crystal; symmetry; system; method; result; lab value
CsLuInF7; Amm2, no. 38; -; SOGGA; mean atomic volume 16.3 Å3/atom; -
GaAl3P2Bi2; R3m, no. 160; -; r2SCAN+SOC; mean atomic volume 25.9 Å3/atom; -
CaCu2O3; Pmmn, no. 59; -; DFT (r2SCAN); "a-axis lattice constant 4.074 Å; unit cell dimension b 10.12 Å; lattice constant c 3.549 Å; density ρ 4.885 g cm⁻³; mean nearest-neighbor separation 1.926 Å; avg. distance from Ca to its 6 NNs 2.374 Å"; a = 9.946, b = 4.079, c = 3.46 Å (on the paper's own axes)
WRh2; Immm; on the lattice of WCo2; PET-OMat-S (machine-learned potential); lowest optical-branch frequency at the BZ center (negative for an imaginary mode) 167.7 cm-1; -